formula & symmetry & case & theory & remark & result & experiment \\
\hline
hexagonal GeSb4Te7 & P-3m1 & Se substituting for Sb (site 1 of 2), 1 in 16 & hybrid DFT (HSE06) & - & calculated widest gap in the density of states around E$_{F}$ 0.456 eV; calculated energy of the lowest unoccupied state relative to the highest occupied state 0.000 eV & GeSb4Te7 (amorphous): optical gap = 0.5 eV (film, optical transmission) \\
triclinic H$_{2}$InPO$_{5}$ & P$\bar{1}$ & neutral O monovacancy (VO) (site 4 of 5), cell size N$_{atoms}$ = 36 & RS-DDH & - & calculated widest gap in the density of states around E$_{F}$ 7.271 eV; calculated energy of the lowest unoccupied state relative to the highest occupied state 7.271 eV & - \\
cubic Sc$_{2}$MnS$_{4}$ & Fd$\bar{3}$m & neutral Mn on the Sc site (MnSc), cell size N$_{atoms}$ = 28 & hybrid DFT (HSE06) & not the ground state & calculated widest gap in the density of states around E$_{F}$ 1.195 eV; calculated energy of the lowest unoccupied state relative to the highest occupied state 0.160 eV; total spin moment per cell 24 μ_B; largest local spin magnetic moment μ$_{spin}$ 4.487 μ_B & - \\
monoclinic K$_{3}$CaHP$_{2}$O$_{8}$ & C2/m & N replacing P (NP), on 1 of 8 sublattice sites & hybrid DFT (HSE06) & doubtful: the cell isn't fully relaxed & calculated widest gap in the density of states around E$_{F}$ 6.606 eV; calculated energy of the lowest unoccupied state relative to the highest occupied state 6.606 eV & - \\
Zn2Sn2PAs3 & C2 & - & DFT (r2SCAN) & - & calculated widest gap in the density of states around E$_{F}$ 0.531 eV; calculated energy of the lowest unoccupied state relative to the highest occupied state 0.531 eV & - \\
rhombohedral Ca$_{2}$LaFeO$_{6}$ & R$\bar{3}$ & neutral Ca monovacancy (VCa), cell size N$_{atoms}$ = 40 & DD-RSH-CAM & not the ground state; doubtful & calculated widest gap in the density of states around E$_{F}$ 1.504 eV & - \\
monoclinic SnGe$_{2}$SiO$_{8}$ & P2/m & neutral O monovacancy (VO) (next to 2 Ge and 1 Sn), cell size N$_{atoms}$ = 48 & DFT (PBEsol) & - & calculated widest gap in the density of states around E$_{F}$ 2.415 eV; calculated energy of the lowest unoccupied state relative to the highest occupied state 2.415 eV & - \\
trigonal CaMn$_{2}$I$_{6}$ & P$\bar{3}$1m & Te replacing I (TeI), on 1 of 18 sublattice sites & DD-PBE0 & - & calculated widest gap in the density of states around E$_{F}$ 1.931 eV; total spin moment per cell 29 μ_B; largest local spin magnetic moment μ$_{spin}$ 4.529 μ_B & - \\
monoclinic TiSn$_{3}$S$_{6}$Se$_{2}$ & C2 & neutral S on the Sn site (SSn) (next to 4 S and 2 Se), cell size N$_{atoms}$ = 24 & hybrid DFT (HSE06) & - & calculated widest gap in the density of states around E$_{F}$ 1.117 eV; calculated energy of the lowest unoccupied state relative to the highest occupied state 1.117 eV & - \\
stannite-type CZTS & - & - & hybrid DFT (HSE06) & - & calculated widest gap in the density of states around E$_{F}$ 1.198 eV; calculated energy of the lowest unoccupied state relative to the highest occupied state 1.198 eV & - \\
wurtzite boron nitride & - & Ga replacing B (GaB), on 1 of 36 sublattice sites & evGW0@r2SCAN & - & calculated widest gap in the density of states around E$_{F}$ 6.712 eV; calculated energy of the lowest unoccupied state relative to the highest occupied state 6.712 eV & undoped BN (hexagonal (hBN), P63/mmc): optical gap = 5.9 eV (electron energy loss spectroscopy) \\
hexagonal InGaO$_{3}$ & - & W replacing In (WIn), on 1 of 8 sublattice sites & DFT (r2SCAN) & doubtful: the moment doesn't fit the electron count, so bands are partly filled on this k-mesh & calculated widest gap in the density of states around E$_{F}$ 2.292 eV; calculated energy of the lowest unoccupied state relative to the highest occupied state 0.000 eV & undoped InGaO3 (β-Ga2O3 type, C2/m): band gap = 3.3 eV (approximate) \\
orthorhombic WMo$_{3}$Se$_{8}$ & Imm2 & neutral W on the Mo site (WMo) (site 1 of 2), cell size N$_{atoms}$ = 24 & DD-r2SCANH & - & calculated widest gap in the density of states around E$_{F}$ 1.384 eV; calculated energy of the lowest unoccupied state relative to the highest occupied state 1.384 eV & - \\
K2Li2ThS4 & C2/m & P substituting for S (next to 1 Li), 1 in 16 & hybrid DFT (HSE06) & - & calculated widest gap in the density of states around E$_{F}$ 1.624 eV; calculated energy of the lowest unoccupied state relative to the highest occupied state 1.146 eV; total spin moment per cell 1 μ_B; largest local spin magnetic moment μ$_{spin}$ 0.516 μ_B & - \\
rhombohedral Mg$_{3}$ZnGe$_{2}$O$_{8}$ & R$\bar{3}$m & Si replacing Ge (SiGe), on 1 of 4 sublattice sites & hybrid DFT (HSE06) & - & calculated widest gap in the density of states around E$_{F}$ 4.641 eV; calculated energy of the lowest unoccupied state relative to the highest occupied state 4.641 eV & - \\
monoclinic Zn$_{7}$S$_{4}$Se$_{3}$ & Cm & - & hybrid DFT (HSE06) & - & calculated widest gap in the density of states around E$_{F}$ 2.704 eV; calculated energy of the lowest unoccupied state relative to the highest occupied state 2.704 eV & - \\
BaCaGe & Pnma & - & GW (G₀W₀@r2SCAN) & - & calculated widest gap in the density of states around E$_{F}$ 0.689 eV; calculated energy of the lowest unoccupied state relative to the highest occupied state 0.689 eV & - \\
rhombohedral nickel oxide & R$\bar{3}$m & Ge replacing O (GeO), on 1 of 32 sublattice sites & HSE06+SOC & doubtful & calculated widest gap in the density of states around E$_{F}$ 1.534 eV; calculated energy of the lowest unoccupied state relative to the highest occupied state 1.534 eV & undoped NiO (R-3m): band gap = 4.0 eV (powder, O K-edge x-ray emission and absorption) \\
ilmenite-type ZnGeO3 & R-3 & - & GW (G₀W₀@HSE06) & - & calculated widest gap in the density of states around E$_{F}$ 5.247 eV; calculated energy of the lowest unoccupied state relative to the highest occupied state 5.247 eV & - \\
monoclinic LiMgFeO$_{3}$ & C2 & Mn replacing Fe (MnFe), on 1 of 8 sublattice sites & hybrid DFT (HSE06) & - & calculated widest gap in the density of states around E$_{F}$ 2.933 eV; calculated energy of the lowest unoccupied state relative to the highest occupied state 2.933 eV; total spin moment per cell 1 μ_B; largest local spin magnetic moment μ$_{spin}$ 4.138 μ_B & - \\
ZrBrCl & - & sheet & DFT (r2SCAN) & - & calculated widest gap in the density of states around E$_{F}$ 1.137 eV; calculated energy of the lowest unoccupied state relative to the highest occupied state 1.137 eV & - \\
Ga3Al2B3P8 & P222 & neutral O interstitial, 32-atom cell & hybrid DFT (HSE06) & - & calculated widest gap in the density of states around E$_{F}$ 1.743 eV; calculated energy of the lowest unoccupied state relative to the highest occupied state 1.743 eV & - \\
rhombohedral CdHg$_{3}$Zn$_{3}$Te$_{7}$ & R3m & neutral Te monovacancy (VTe) (site 2 of 7), cell size N$_{atoms}$ = 42 & DFT (r2SCAN) & - & calculated widest gap in the density of states around E$_{F}$ 0.274 eV; calculated energy of the lowest unoccupied state relative to the highest occupied state 0.274 eV & - \\
Sc2InAlN4 & Cmmm & neutral N vacancy (next to 2 Al, 2 In and 2 Sc), 48-atom cell & hybrid DFT (HSE06) & - & calculated widest gap in the density of states around E$_{F}$ 1.566 eV; calculated energy of the lowest unoccupied state relative to the highest occupied state 0.000 eV & - \\
arsenic trioxide & - & 2D sheet & hybrid DFT (HSE06) & - & calculated widest gap in the density of states around E$_{F}$ 5.087 eV; calculated energy of the lowest unoccupied state relative to the highest occupied state 5.087 eV & - \\
triclinic AgSe$_{2}$O$_{5}$ & P$\bar{1}$ & neutral interstitial Cu ($\mathrm{Cu_{i}}$), cell size N$_{atoms}$ = 32 & HSE06+D3(BJ) & doubtful: a label or description may not fit the structure that was computed & calculated widest gap in the density of states around E$_{F}$ 1.277 eV; calculated energy of the lowest unoccupied state relative to the highest occupied state 1.277 eV; total spin moment per cell 1 μ_B; largest local spin magnetic moment μ$_{spin}$ 0.731 μ_B & - \\
hexagonal In$_{2}$AlN$_{3}$ & P6$_{3}$mc & neutral Al monovacancy (VAl), cell size N$_{atoms}$ = 48 & GW (G₀W₀@r2SCAN) & - & calculated widest gap in the density of states around E$_{F}$ 0.787 eV; calculated energy of the lowest unoccupied state relative to the highest occupied state 0.787 eV & - \\
3R-gallium selenide & - & Re replacing Ga (ReGa) (site 2 of 2), dopant: Re, 7.14% & hybrid DFT (HSE06) & - & calculated widest gap in the density of states around E$_{F}$ 1.359 eV; calculated energy of the lowest unoccupied state relative to the highest occupied state 1.359 eV & undoped GaSe (R3m): band gap = 2.0 eV \\
orthorhombic CdZn$_{2}$SeTe$_{2}$ & C222 & Cl replacing Se (ClSe), on 1 of 4 sublattice sites & DFT (r2SCAN) & - & calculated widest gap in the density of states around E$_{F}$ 0.605 eV; calculated energy of the lowest unoccupied state relative to the highest occupied state 0.000 eV & - \\
trirutile-type nickel tantalate & - & Sn replacing Ta (SnTa), on 1 of 8 sublattice sites & RS-DDH & doubtful & calculated widest gap in the density of states around E$_{F}$ 1.467 eV & - \\
Sr2CdO3 & Immm & neutral Cd-on-Sr antisite, 30-atom cell & DFT (r2SCAN) & - & calculated widest gap in the density of states around E$_{F}$ 2.113 eV; calculated energy of the lowest unoccupied state relative to the highest occupied state 2.113 eV & - \\
monoclinic cadmium stannate & C2/m & - & BLYP & - & calculated widest gap in the density of states around E$_{F}$ 0.607 eV; calculated energy of the lowest unoccupied state relative to the highest occupied state 0.607 eV & - \\